{"compound": "I1 N1 U1", "space_group": "P4/nmm", "method": "rVV10+SOC", "remark": "doubtful", "density of states within about 0.2 eV of the Fermi level [states/eV per atom]": 0.980}
{"compound": "Cd3 Mg1 S2 Te2", "space_group": "R3m", "method": "DFT-r2SCAN", "remark": "without LO-TO splitting", "highest zone-center phonon [cm-1]": 363}
{"compound": "Cd2 Hg1 Mg1 S4", "space_group": "I-42m", "method": "DFT-r2SCAN", "electron effective mass [m_e]": 0.18}
{"compound": "Be1 Na1 Sb1", "space_group": "P63/mmc", "method": "DFT-HSE06", "calculated smallest direct gap [eV]": 2.115}
{"compound": "Cd2Fe3Si", "space_group": "R-3m", "system": "+0.8% biaxial strain in the (0001) plane", "method": "DFT-HSE06", "volume [Å³/atom]": 15.7}
{"compound": "C1 Ge3 Hf4", "space_group": "Pm-3m", "method": "PET-OMAD-S (machine-learned potential)", "formation energy [eV/atom]": -0.45}
{"compound": "Al1 O1 Sc3", "space_group": "Pmmm", "method": "DFT-PBEsol", "resistivity at 300 K [μΩ cm]": 27.0}
{"compound": "Ba1 Ga2 La1 Zn2", "space_group": "P-3m1", "method": "DFT-r2SCAN", "formation energy [eV/atom]": -0.53}
{"compound": "Cu1 Nb2 Sb3", "space_group": "P-4m2", "system": "+1.5% uniaxial strain along [001]", "method": "rev-vdW-DF2", "volume [Å³/atom]": 20.0}
{"compound": "Ag1 H6 Ir1 Pb1", "space_group": "P3m1", "method": "DFT-r2SCAN", "volume [Å³/atom]": 11.4}
{"compound": "beta-Li3Sb", "system": "+2.4% shear strain between [110] and [001]", "method": "DFT-HSE06", "calculated smallest direct gap [eV]": 2.997, "energy relative to the unstrained cell [meV/atom]": 1.589, "shear stress [GPa]": 1.229, "measured": "Li3Sb (Fm-3m): smallest direct gap 3.1 eV (film, optical)"}
{"compound": "Ca1 Ir1 Mn1 Si2", "space_group": "I-4m2", "method": "optB88-vdW", "volume [Å³/atom]": 16.6}
{"compound": "Ge1 Si7", "space_group": "Cmm2", "method": "DFT-PBEsol", "volume [Å³/atom]": 21.5}
{"compound": "LaAu2Zn2B", "space_group": "P4/mmm", "method": "WC", "density of states within about 0.2 eV of the Fermi level [states/eV per atom]": 0.621}
{"compound": "Ca3Al4Zn2", "space_group": "P-62m", "method": "MACE-MPA-0 (machine-learned potential)", "shear modulus (Hill average) [GPa]": 28.65, "Young's modulus (Hill average) [GPa]": 71.93, "elastic constant C11 [GPa]": 80.04, "elastic constant C12 [GPa]": 24.55, "elastic constant C13 [GPa]": 39.00, "elastic constant C33 [GPa]": 77.37}
{"compound": "Ba1 Ca1 Mo2 O8", "space_group": "I-4", "method": "TASK", "remark": "doubtful", "hole mass (harmonic mean over directions) [m_e]": 2.364}
{"compound": "8H-ZnS", "system": "-0.8% biaxial strain in the (11-20) plane", "method": "r²SCAN+D4", "mean electronic relative permittivity": 5.422, "long-wavelength refractive index (mean over directions)": 2.329, "measured": "unstrained ZnS (F-43m): refractive index 2.37 (at 589 nm); unstrained ZnS (phase not stated): electronic permittivity 5.2 (optical dielectric constant)"}
{"compound": "SeO3", "space_group": "Pnna", "method": "r²SCAN+D3(BJ)", "remark": "doubtful: it includes the strain energy of another functional's geometry", "formation energy [eV/atom]": -0.32, "measured": "SeO3 (P-421c): formation enthalpy -39.9 kcal/mol (298 K)"}
{"compound": "Bi1 Br6 Cs1 Mg1", "space_group": "P312", "method": "DFT-PBEsol", "remark": "without LO-TO splitting", "highest zone-center phonon [cm-1]": 241}
{"compound": "Ni2 P2 Sm1", "space_group": "Fmmm", "method": "DFT-PBEsol", "magnetic moment [μB/atom]": 0.00}
{"compound": "SrTiP2O8", "space_group": "C2/m", "method": "HSE12s", "calculated band gap [eV]": 4.85, "measured": "SrTiP2O8 (phase not stated): optical gap 3.6 eV (UV absorption edge, UV-Vis absorption)"}
{"compound": "Al1 Fe3 V2", "space_group": "P4/mmm", "method": "r²SCAN+rVV10", "density of states within about 0.2 eV of the Fermi level [states/eV per atom]": 0.584, "spin polarisation near the Fermi level [%]": 67.30, "largest spin moment on one atom [μB]": 1.779}
{"compound": "D019 Mn3Ge", "system": "+2.4% biaxial strain in the (11-20) plane", "method": "DFT (LDA)", "magnetic moment [μB/atom]": 2.10, "measured": "unstrained Mn3Ge (D0_22, I4/mmm): saturation moment per atom 0.23 μB (298 K, composition Mn3.4Ge)"}
{"compound": "Al1 As1 In6 Sb6", "space_group": "Imm2", "method": "DFT-PBEsol", "shear modulus (Hill average) [GPa]": 22.20, "Young's modulus (Hill average) [GPa]": 57.23, "highest zone-centre vibration of the computed cell [cm⁻¹]": 297.8, "Poisson's ratio (Hill average)": 0.289, "Vickers hardness (empirical estimate) [GPa]": 3.352, "longitudinal speed of sound in a polycrystal [km/s]": 3.685}
{"compound": "Cu2 Ta1 Ti1", "space_group": "Pmmm", "system": "on the lattice of TiTaAl2", "method": "DFT-PBEsol", "mean distance to the nearest neighbour [Å]": 2.784, "mean distance from the Cu site to its 12 nearest neighbours [Å]": 2.831}
{"compound": "Pb3 S3 Se1 Zn1", "space_group": "R3m", "method": "DFT-HSE06", "calculated smallest direct gap [eV]": 0.908}
{"compound": "As2 Ni2 Ta1", "space_group": "P-3m1", "system": "on the lattice of HfNi2As2", "method": "DFT-r2SCAN", "resistivity times mean free path, ρλ (along c) [10⁻¹⁶ Ω m²]": 11.62}
{"compound": "hexagonal close-packed Al", "system": "+0.8% uniaxial strain along [0001]", "method": "DFT-r2SCAN", "lowest optical phonon at the zone centre (negative if imaginary) [cm⁻¹]": 158.0}
{"compound": "As3 Ga2 In4 P1 Sb2", "space_group": "P1", "method": "DFT-r2SCAN", "formation energy [eV/atom]": -0.32}
{"compound": "Ge1 Li1 O5 Ta1", "space_group": "C2/c", "method": "v2-sregTM", "calculated smallest direct gap [eV]": 3.772}
{"compound": "Co1 Cu2 In1 Se4", "space_group": "I-42m", "method": "DFT-HSE06", "calculated band gap [eV]": 0.00}
{"compound": "Sr2AlNbO6", "space_group": "I4/m", "method": "DFT-r2SCAN", "remark": "doubtful", "lowest optical phonon at the zone centre (negative if imaginary) [cm⁻¹]": 43.58, "mean electronic relative permittivity": 4.237, "long-wavelength refractive index (mean over directions)": 2.058}